According to HSEsol, ZrTiO4 in I-4m2 (+2.4% uniaxial strain along [110]) has a computed Eg^dir of 3.922 eV. As measured, unstrained ZrTiO4 (alloy, Pbcn) has a band gap of 3.65 eV (diffuse reflectance at room temperature). According to optB88-vdW, O5STi in Pnma has a computed Eg^dir of 2.158 eV. At the PBE level, As2NbO10Ta in Pm shows a computed Eg^dir of 1.561 eV. At the HSE06@PBE level, GaAlAsSb in P3m1 (-1.6% biaxial strain in the (0001) plane) shows a computed Eg^dir of 0.850 eV. According to GW (G₀W₀@PBEsol), Al2ScInN4 in P2/m (+2.4% uniaxial strain along [001], other dimensions held) has a computed Eg^dir of 3.011 eV. According to PBE, GeO6Si2 in C222 (uniaxial strain ∥ [100]: +1.6%, transverse dimensions constant) has a computed Eg^dir of 4.458 eV. According to HSE06@PBE, CaO4Zn3 in Amm2 (+2% biaxial strain parallel to (010), zero out-of-plane strain) has a computed Eg^dir of 2.728 eV. According to PBE, alpha-CaAlF5 in C2/c has a computed Eg^dir of 7.142 eV.